Computed values

trigonal Ge2 Sb2 Te5 (P3m1)
functional: DFT-HSE06
computed band gap: 0.3 eV
experimental value: Ge2 Sb2 Te5 (hexagonal): optical gap = 0.5 eV (degenerate p-type, Burstein-Moss shifted)

CsAgSiCl6 (P-1)
functional: r2SCAN+rVV10
computed band gap: 2.9 eV

Li4PbO4 (Cmcm)
functional: DFT-HSE06
computed band gap: 3.1 eV

hexagonal Ba2 Cr1 O6 Os1 (P63mc)
functional: r2SCAN+U
net moment: 0.0 μB/atom

orthorhombic Cl16 Cs5 Eu4 Rb3 (Pmc21)
functional: r2SCAN+rVV10
energy of formation: -2.5 eV/atom

orthorhombic Ba1 O3 Ti1 (C2221)
functional: DFT-r2SCAN
density: 5.66 g/cm³
energy above competing phases: 30 meV/atom
cohesive energy: 6.43 eV/atom
experimental value: Ba1 O3 Ti1 (P4mm): density = 6.08 g/cm³

triclinic B2 Li2 O5 Zn1 (P1)
functional: DFT-HSE06
computed band gap: 6.0 eV

tetragonal Co4 Gd1 Si3 Zn1 (P4/mmm)
functional: DFT-r2SCAN
net moment: 0.0 μB/atom

orthorhombic As1 Cu1 K2 (Cmcm)
functional: r2SCAN+rVV10
net moment: 0.0 μB/atom

perovskite SrHfS3 (Pnma)
functional: HSE06 under pressure (with r2SCAN's cells and pressures)
least direct HSE06 gap's slope with the logarithm of the volume: 0.94 eV

ZrO2 (P42/nmc), start: r²SCAN
functional: GW (G0W0@r2SCAN)
computed band gap: 6.0 eV
experimental value: band gap = 5.8 eV (tetragonal)

Ni2MnOsO6 (R3)
functional: r2SCAN+U
density: 7.50 g/cm³
energy above competing phases: 59 meV/atom
states at Fermi level: 0.14 per eV per atom

tetragonal Ca1 K1 P1 (P4/nmm)
functional: DFT-HSE06
computed least direct gap: 2.61 eV
density: 1.94 g/cm³
energy above competing phases: -65 meV/atom

La3OsIr2Ga3 (P-62m)
functional: DFT-r2SCAN
net moment: 0.0 μB/atom

hexagonal Cu2 Li13 N5 (P6/mmm)
functional: derived from the RPA on formation and cohesion (on PBEsol's orbitals)
formation energy per N atom by the RPA: -1.57 eV

monoclinic Ir1 Mo1 Os1 (P21/m)
functional: DFT-r2SCAN
Young's modulus: 538 GPa

tetragonal P1 S1 U1 (P4/nmm)
functional: DFT-r2SCAN
remark: the magnetic order is undecided
net moment: 0.8 μB/atom
experimental value: saturation moment per atom = 0.3467 μB (5 K, spontaneous moment from easy-axis magnetisation)

orthorhombic Cs1 Mo1 Nb1 O6 (Ima2)
functional: an optimally tuned hybrid (PBE-based)
tuned share of exact exchange at short range: 20.1 %
spread of the Wannier function that it's tuned on: 1.27 Å²

monoclinic F3 Sr1 Tl1 (P21/m)
functional: DFT-r2SCAN
volume: 21 Å³/atom

monoclinic Li2 Mg1 Se4 Si1 (P21/c)
functional: r2SCAN+rVV10
density: 3.29 g/cm³
energy above competing phases: 31 meV/atom
cohesive energy: 3.68 eV/atom

tetragonal Cu2 Li1 S2 Tl1 (P4/nmm)
functional: DFT-r2SCAN
net moment: 0.0 μB/atom

BeNiS2 (P-4m2)
functional: r2SCAN+rVV10
computed least direct gap: 0.41 eV

orthorhombic Bi1 Cs1 F2 O1 (Pnma)
functional: DFT-r2SCAN
density: 6.24 g/cm³
energy above competing phases: 27 meV/atom
cohesive energy: 3.81 eV/atom

rhombohedral O3 Se1 Zn1 (R-3)
functional: r2SCAN+rVV10
computed least direct gap: 3.98 eV

hexagonal Au1 La1 Te1 (P63/mmc)
functional: DFT-PBE
volume: 28 Å³/atom

hexagonal Ga1 In2 Mn1 O6 (P-6m2), double counting: following, kelvin: 600
functional: PBEsol+DMFT at 600 K
magnetic ions' share of the states at the poorer edge of that gap: 61 %

KTaSe2 (P63/mmc)
functional: DFT-r2SCAN
volume: 23 Å³/atom

cubic Cs1 Pa1 Se3 (Pm-3m)
functional: Slack's formula on r2SCAN+rVV10's elastic constants
lattice thermal conductivity at 300 K by Slack's formula: 5.7 W/(m K)

hexagonal Br3 Cs1 V1 (P63/mmc)
functional: r2SCAN+rVV10
volume: 31 Å³/atom
experimental value: volume = 31.36 Å³/atom (diffraction)

trigonal N4 Th1 Zn4 (P-3m1)
functional: DFT-HSE06
net moment: 0.0 μB/atom

rhombohedral Ag1 Co3 Cr1 Se5 (R3m)
functional: DFT-r2SCAN
density: 5.72 g/cm³
cohesive energy: 3.71 eV/atom
states at Fermi level: 0.069 per eV per atom

monoclinic Ga1 Ir3 Se5 (P21), spin polarization neglected
functional: r2SCAN+rVV10
density: 10.32 g/cm³
cohesive energy: 4.76 eV/atom
states at Fermi level: 0.15 per eV per atom